Simulation summary

- monoclinic ordered Ga1.5Al0.5O3 (#8), at a pressure of 2 GPa: HSE06@PBE calculated E_gap 4.30 eV; vs expt.: Ga1.5Al0.5O3 (alloy, monoclinic beta, C2/m): band gap = 5.15 eV (film, XPS energy loss onset)
- rhombohedral calcium zinc oxide (CaZn3O4) (#160): PBE+D3 calculated E_gap 1.08 eV
- face-centered cubic K: r2SCAN calculated E_gap 0.00 eV; vs expt.: K (phase not stated): band gap = 0 eV (a metal, no gap)
- trigonal Bi3 Ge1 S7 Sb1 (#156): HSE06@PBE calculated E_gap 0.98 eV
- tetragonal intermetallic Co2Ag (#139), (001) in-plane biaxial strain of -3.6%: PBEsol calculated E_gap 0.00 eV
- NiSi (Pmmn), at 12 GPa: PBE calculated E_gap 0.00 eV; vs expt.: NiSi (Pnma) at ambient pressure: band gap = 0 eV (metallic, no gap)
- monoclinic ordered WSe1.75Te0.25 (#6), (001) in-plane biaxial strain of -1.6%: HSE06@PBE calculated E_gap 1.40 eV
- tetragonal silver copper nitride (Ag3Cu3N2) (#115), -1.5% axial strain in the [110] direction: LDA calculated E_gap 0.43 eV
- triclinic Bi1 F10 P1 (#2): PBE+D3(BJ) calculated E_gap 1.78 eV
- alpha-CuInSe2: HSE06 calculated E_gap 0.65 eV; vs expt.: band gap = 1.05 eV (chalcopyrite, direct)
- Al4As3Sb (P3m1): GW (G₀W₀@PBE) calculated E_gap 1.40 eV
- hexagonal Mo1 Se1 Te1 (#187): PBE+D3(BJ) calculated E_gap 0.59 eV
- tetragonal scandium tantalum oxide (ScTaO4) (#115): r2SCAN0 calculated E_gap 5.16 eV
- monoclinic Hf2 O8 Si1 W1 (#3): PBE calculated E_gap 0.00 eV
- hexagonal ordered W0.5Mo0.5S2 (#187): PBEsol calculated E_gap 0.78 eV; vs expt.: W0.5Mo0.5S2 (alloy, P63/mmc): band gap = 1.4 eV (photoluminescence at ambient conditions)
- hexagonal ordered ZnSe0.5Te0.5 (#187), at the lattice parameters of Mn2SeTe: LDA (VWN) calculated E_gap 0.00 eV; vs expt.: unstrained ZnSe0.5Te0.5 (alloy, F-43m): band gap = 2.3 eV